Calculated properties

| Crystal | Space group | System | Theory | V/N [Å^3/atom] | experimental value |
|---|---|---|---|---|---|
| Nb₂Mo₂V₃CrC₄ | I4mm | - | SevenNet-0 (machine-learned potential) | 12 | - |
| Ti₄Cr | I4/m | under biaxial strain of +3% in the (001) plane | CHGNet 0.3.0 (machine-learned potential) | 16 | - |
| TiInSi | Cmcm | - | GGA-PBEsol | 17 | - |
| AgNCO | P2₁/m | under biaxial strain of -1% in the (001) plane | HSE06+D3 | 16 | unstrained AgNCO (P21/m): volume 14.89 Å³/atom (diffraction) |
| CsLaPbF6 | P3 | - | r²SCAN | 17 | - |
| powellite (CaMoO₄) | - | under biaxial strain of -2% in the (001) plane | MACE-MPA-0 (machine-learned potential) | 13 | unstrained CaMoO4 (I41/a): volume 12.98 Å³/atom (diffraction) |
| Y₄AgAu₃Te₂ | Imm2 | - | r²SCAN | 27 | - |
| BaCa2Ta2O8 | R3m | - | SevenNet-0 (machine-learned potential) | 16 | - |
| TaV₅ | P3̄m1 | - | HSE | 14 | - |
| wurtzite BP | P6₃mc | uniaxially strained by -3.6% along [0001] | SOGGA11 | 11 | unstrained BP (F-43m): volume 11.68 Å³/atom (diffraction) |
| Na₂LiRhH₆ | Fm3̄m | - | vdW-DF3-opt1 | 9 | - |
| SrHN | I4mm | - | PET-OMAD-S+D3(BJ) (machine-learned potential) | 13 | - |
| Ti₂VSi₂ | P4/mbm | uniaxially strained by +1% along [110] | GGA-PBEsol | 14 | - |
| Ga₂Al₂P₃Sb | R3m | - | mBEEF | 22 | - |
| Sn₂Cd₃STe₄ | R3m | - | HSE | 36 | - |
| VNbWC₃ | I4mm | - | r2SCAN+SOC | 10 | - |
| Ge2As2Te5 | P-3m1 | -0.75% uniaxial strain along [11-20] | rVV10 | 29 | - |
| SrCaZnTeO₆ | Cm | - | HSE | 12 | - |
| zinc blende AlP | F4̄3m | - | optPBE-vdW | 21 | - |
| Na2CdGeS4 | I-4 | - | r²SCAN | 25 | - |
| InGa₃P₃Sb | R3m | under biaxial strain of +0.5% in the (0001) plane | GGA-PBEsol | 24 | - |
| ZnSi | Pnma | - | GGA-PBEsol | 16 | - |
| B₂NAs | R3m | - | DFT-LDA | 9 | - |
| ordered Sn₀.₅Ge₀.₅ | P3̄m1 | - | GFN1-xTB (tight binding) | 29 | - |
| ZnBiO2I | I4mm | - | AM05 | 20 | - |
| Zn2Si | R-3m | - | r²SCAN | 16 | - |
| La₂GaSi₂ | P4/mbm | - | HISS | 24 | - |
| CaPb2WO6 | C2/m | - | HSE | 14 | - |
| ordered Al₀.₂₅In₀.₇₅Sb | P4̄3m | - | LAK | 36 | - |
| MgSiO₃ | C2/m | under biaxial strain of +1.6% in the (001) plane | rigid-ion Morse (force field) | 10 | unstrained MgSiO3 (Pbca): volume 10.41 Å³/atom (diffraction) |
| WC-type RuB | - | - | HSE | 10 | - |
| phi-AgIn₂ | I4/mcm | - | PET-OMat-S (machine-learned potential) | 23 | volume 22.17 Å³/atom (diffraction) |